## hexagonal Ca3Ag3SbP2 in P-62m
r2SCAN results
volume per atom: 21.5 A^3/atom

## triclinic C28H20Br2HgN8O2 in P-1
r2SCAN+rVV10 results
volume per atom: 10.5 A^3/atom

## trigonal NaMgScCl6 in P-31c
r2SCAN+rVV10 results
volume per atom: 23.6 A^3/atom

## rhombohedral MgPd6P in R-3
r2SCAN results
volume per atom: 15.5 A^3/atom

## ZrIrZn2 in Pmmn
r2SCAN results
volume per atom: 15.7 A^3/atom

## monoclinic KMgZnCl5 in C2/c
r2SCAN+rVV10 results
volume per atom: 24.9 A^3/atom

## monoclinic La7Y5Nb4O28 in Pm
r2SCAN results
volume per atom: 14.3 A^3/atom

## tetragonal Ti6ZnIn in P4/mmm
r2SCAN results
volume per atom: 17.1 A^3/atom

## monoclinic CsCoCrF6 in C2/m
r2SCAN+U results
volume per atom: 15.5 A^3/atom

## triclinic C10H7N3 in P-1
r2SCAN+rVV10 results
volume per atom: 9.7 A^3/atom
measured: volume = 10.56 Å³/atom (293 K, diffraction)

## orthorhombic rubidium ruthenate in Pnma
r2SCAN results
volume per atom: 19.9 A^3/atom

## orthorhombic La2Ge3 in Immm
r2SCAN results
volume per atom: 25.2 A^3/atom

## orthorhombic Y2RhIrAl4 in Amm2
r2SCAN results
volume per atom: 18.9 A^3/atom

## SrCaAgTe3 in Cmcm
r2SCAN+rVV10 results
volume per atom: 30.9 A^3/atom

## RbBa2MnCl8 in P-1
r2SCAN+U+rVV10 results
volume per atom: 29.3 A^3/atom

## orthorhombic ScZr in Pmmn
r2SCAN results
volume per atom: 24.0 A^3/atom